As measured, BiOF (P4/nmm) has a volume of 14.57 Å³/atom (diffraction).
Task: estimate the r2SCAN result for zavaritskite (bismuth oxide fluoride).
Answer: volume 15.2 Å³ per atom

Q: What does LDA give for hexagonal Ti₄PbZnN₂ (P-6m2, no. 187)?
A: The density of states within about 0.2 eV of the Fermi energy is 0.594 states/eV per atom.

Task: estimate the r2SCAN result for monoclinic Cu₄CdMgP₄ (C2/m, no. 12).
Answer: density of states within about 0.2 eV of the Fermi energy 0.466 states/eV per atom

Q: What does HSE12 give for β-acetonitrile (methyl cyanide) (Cmc2₁, no. 36)?
A: The theoretical smallest valence-to-conduction band gap at the same k-point is 8.883 eV.

Task: estimate the MGGAC result for tetragonal LaSb₂O₄Cl (P4/mmm, no. 123).
Answer: hole conductivity effective mass (directional harmonic mean) 0.823 m_e

Task: estimate the HSE06 result for hexagonal Zn₃Mg₃Ni₄Sr₂ (P6/mmm, no. 191).
Answer: density of states within about 0.4 eV of the Fermi energy 0.394 states/eV per atom

Task: estimate the MS-B86bl result for tetragonal ZnBaSb₂ (P4/nmm, no. 129) ((001) in-plane biaxial strain of +1.6%) (remark: doubtful).
Answer: density of states within about 0.2 eV of the Fermi energy 0.159 states/eV per atom

Task: estimate the rMGGAC result for tetragonal CdMnS₂ (P-4m2, no. 115) (remark: not the ground state).
Answer: maximum spin magnetic moment on a single atom 4.500 μ_B

Task: estimate the r2SCAN result for monoclinic Sb₆TeSe₃ (Pm, no. 6) ((100) in-plane biaxial strain of +1.2%).
Answer: lattice constant a 7.184 Å, lattice constant b 4.228 Å, unit-cell parameter c 10.46 Å, density ρ 6.048 g/cm^3, average distance from each atom to its closest neighbor 2.885 Å and distance from selenium to the closest atom in its first coordination shell 2.801 Å

Q: What does evGW0@PBEsol give for orthorhombic PbSnLi₈O₈ (Amm2, no. 38)?
A: The theoretical smallest valence-to-conduction band gap at the same k-point is 4.146 eV.

Task: estimate the GAM result for cubic PtV (Pm-3m, no. 221) (remark: doubtful).
Answer: refractive index at 589 nm 1.604

Task: estimate the PBEsol result for orthorhombic Ga₂Pd₂PtLa (Cmmm, no. 65) ((010) in-plane biaxial strain of -2.4%).
Answer: density of states within about 0.2 eV of the Fermi energy 0.477 states/eV per atom, strain energy per atom 18.25 meV atom⁻¹ and average in-plane stress (σxx + σyy)/2 (tensile > 0) -7.028 GPa